DFT results

Compound & Symmetry & Case & Method & Remark & Computed band gap [eV] & measured \\
\hline
cubic Ge$_{3}$Si$_{5}$ & P-43m & - & r²SCAN & - & 0.70 & - \\
AgNCO & Cmcm & +2% biaxial strain in the (100) plane, other dimensions held & LDA & doubtful: it relaxed to a cell whose proportions differ from the given one's by over 8% & 1.54 & unstrained AgNCO (Cmcm): optical gap = 4.0 eV (optical) \\
monoclinic PtHf$_{2}$S$_{4}$Te$_{2}$ & Cm & - & HSE06+D3(BJ) & - & 0.42 & - \\
orthorhombic Zn$_{3}$HgTe$_{4}$ & Pmm2 & - & HSE12 & - & 1.76 & - \\